| crystal | space group | case | functional | VBM depth below vacuum [eV] | observed |
|---|---|---|---|---|---|
| Al3GaIn2N6 | #157 | (10-10) facet, 4.9 Å slab | GGA-PBE | 5.0 | - |
| Cd2SSe | #156 | (11-20) facet, 4.2 Å slab | GGA-PBEsol | 6.0 | - |
| ZnMgO2 | #156 | (11-20) facet, 4.9 Å slab | GGA-PBEsol | 5.7 | - |
| chalcopyrite CdGeAs2 | I-42d | (110) surface, 12.6 Å film | HSEsol | 5.4 | - |
| HfZrSe4 | C2/m | sheet, 2 layers | optB88-vdW | 5.7 | - |
| CdI2-type SnSe2 | - | 2D sheet, 3-layer stack | HSEsol | 6.5 | - |
| GaInAsSb | #156 | (11-20) facet, 4.4 Å slab | GGA-PBEsol | 5.2 | - |
| MoSSe | #12 | 2D sheet, 2-layer stack | BLYP | 4.9 | - |
| Ge2SiN4 | #11 | (010) facet, 4.6 Å slab | LDA | 6.2 | - |
| 3C-SiC | - | (110) facet, H-passivated thin film, t = 15.4 Å | GGA-PBE | 5.1 | - |
| CdMgAsCl | #156 | (11-20) facet, 4.4 Å slab | HSE06 | 5.9 | - |
| AlInNSb | #160 | (11-20) facet, 3.9 Å slab | PBE+D3(BJ) | 5.2 | - |
| baddeleyite TiO2 | - | (010) facet, 7.3 Å slab | RPBE | 5.3 | TiO2 (phase not stated): ionisation energy = 7.3 eV |
| beta-GaS | #194 | 2D sheet, number of layers: 1 | LDA | 6.5 | GaS (P63/mmc): ionisation energy = 6.5 eV (ultraviolet photoemission in ultrahigh vacuum) |
| PbCl2-type ThS2 | - | (001) facet, 8.6 Å slab | LDA | 6.9 | - |
| CdTeMoO6 | #113 | 2D sheet, 2-layer stack | WC | 8.1 | - |
| Zn4S3Se | #156 | (11-20) facet, 9.6 Å slab | HSE06 | 6.6 | - |
| M'-type TaYO4 | - | (010) facet, 16.3 Å slab | PW91 | 7.7 | - |
| wurtzite GaP | - | (10-10) facet, 10.0 Å slab | r²SCAN | 5.5 | GaP (F-43m): ionisation energy = 5.83 eV (photothreshold) |
| Zn4CdS4Te | #160 | (010) facet, 6.0 Å slab | GGA-PBEsol | 5.7 | - |
| Mg4Zn3O7 | C2/m | (100) surface, 9.5 Å film | r2SCAN+D3(BJ)-ATM | 4.4 | - |
| theta-Al2O3 | #12 | (100) facet, 11.5 Å slab | GGA-PBE | 7.1 | - |
| rutile GeO2 | #136 | (001) facet, 7.2 Å slab | PBEsol+D3(BJ) | 7.0 | - |
| LuCsS2 | #194 | (11-20) facet, 9.9 Å slab | PBEsol+D3 | 3.6 | - |
| Al2InScN4 | #156 | (11-20) facet, 8.3 Å slab | r2SCAN+D3(BJ) | 4.9 | - |
| δ-GaSe | #186 | 2D sheet, 3-layer stack | r2SCAN+D3(BJ) | 5.5 | GaSe (P-6m2): ionisation energy = 5.4 eV (ultraviolet photoemission in ultrahigh vacuum) |
| Ti2CaSrO6 | #121 | (100) facet, 8.1 Å slab | GGA-PBEsol | 6.2 | - |
| Sn2S3Te | #44 | (110) facet, 10.9 Å slab | GGA-PBE | 5.5 | - |
| InN | - | (10-10)-oriented film, ≈12-Å-thick layer | HSE06@PBE | 5.8 | - |
| gamma-TeO2 | - | (010) facet, 5.1 Å slab | GGA-PBE | 5.9 | - |
| Ga3In2PAs4 | #119 | (100) facet, 8.2 Å slab | TPSS | 4.9 | - |
| Al3Ga2P2As3 | #8 | (010) facet, 5.9 Å slab | LDA | 5.4 | - |